Calculated properties

crystal	space group	system	method	remark	result	experiment
orthorhombic TiGeSi	No. 22	(001)-plane biaxial strain: -1%	DFT (PBEsol)	-	mean atomic volume 14.4 Å³/atom	-
hexagonal cadmium(II) telluride	No. 186	ε_[11̄00] = +1%, uniaxial	PET-OMat-S+D3(BJ) (machine-learned potential)	-	mean atomic volume 34.8 Å³/atom	unstrained CdTe (F-43m): volume = 34.01 Å³/atom (diffraction)
NbW2Ge3Si3	I4mm	-1% biaxial strain in the (100) plane	r2SCAN meta-GGA	-	theoretical bandgap 0.00 eV	-
tetragonal LiMg₆CrO₈	No. 123	-	mBJ	doubtful	reciprocal of the direction-averaged inverse hole effective mass 1.742 mₑ	-
rhombohedral PbSnS₂	No. 160	lattice parameters set to CdSnS₂ values	rev-vdW-DF2	-	average distance from each atom to its closest neighbor 2.660 Å; ⟨d⟩ from the Pb site to its 3 NNs 2.681 Å	-
hexagonal Li₆CSe	No. 187	-	PET-MAD-S 1.6 (machine-learned potential)	without LO-TO splitting	highest Γ-point phonon frequency 560 cm⁻¹	-
trigonal Ge₅Si	No. 164	(0001)-plane biaxial strain: -2%	GFN1-xTB (tight binding)	-	lowest q = 0 optical phonon frequency ν_opt (minus sign if imaginary) 27.85 cm⁻¹	-
hexagonal Hf₃Cu₄Ge₂	No. 189	-	r2SCAN meta-GGA	-	lattice parameter a 6.330 Å; c 3.978 Å; crystallographic density Dx 11.25 g/cc; average distance from each atom to its closest neighbor 2.513 Å	-
Sr2ZrTiO6	Amm2	-	PBE+rVV10L	-	reciprocal of the direction-averaged inverse hole effective mass 1.394 mₑ	-
tetragonal perovskite barium metatitanate	-	(001) biaxial strain, ε∥ = +1.5%, ε⊥ = 0	PET-MAD-S 1.6 (machine-learned potential)	-	strain energy per atom 6.752 meV per atom; average in-plane stress (σxx + σyy)/2 (tensile > 0) 5.371 GPa	-
rhombohedral HgMgSeTe	No. 160	shear strain of +2.25% between the [112̄0] and [0001] directions	CHGNet 0.3.0+D3(BJ) (machine-learned potential)	doubtful: it relaxed to a cell whose proportions differ from the given one's by over 8%	strain energy per atom -1.322 meV per atom; shear stress -0.182 GPa	-
hexagonal HfWN₂	No. 187	-	SevenNet-l3i5 (machine-learned potential)	doubtful: it relaxed to a cell whose proportions differ from the given one's by over 8%	C44 116.3 GPa; Poisson's ratio (Voigt–Reuss–Hill average) 0.397; polycrystalline longitudinal sound velocity 5.631 km s⁻¹; polycrystalline shear wave velocity 2.330 km s⁻¹; Debye temperature (elastic) 353.1 K	-
rhombohedral ordered ZnSe₀.₅Te₀.₅	No. 160	(0001)-plane biaxial strain: +1.5%	PBEsol+D3(BJ)	without LO-TO splitting	highest Γ-point phonon frequency 223 cm⁻¹	-
rhombohedral ScBiMn₂O₆	No. 146	ε_[0001] = +1.2%, uniaxial	DFT (PBE)	-	maximum site-projected spin moment 3.494 μ_B	-
MgSiO3	Cm	at 5 GPa	rigid-ion Morse (force field)	-	mean atomic volume 9.7 Å³/atom	MgSiO3 (Pbca) at ambient pressure: volume = 10.42 Å³/atom (diffraction)
tetragonal YBiV₂O₈	No. 119	(110)-plane biaxial strain: +3%	GW (G0W0@PBEsol)	-	theoretical smallest valence-to-conduction band gap at the same k-point 4.654 eV	unstrained Bi0.5Y0.5VO4 (alloy, I41/amd): band gap = 2.7 eV (diffuse reflectance onset)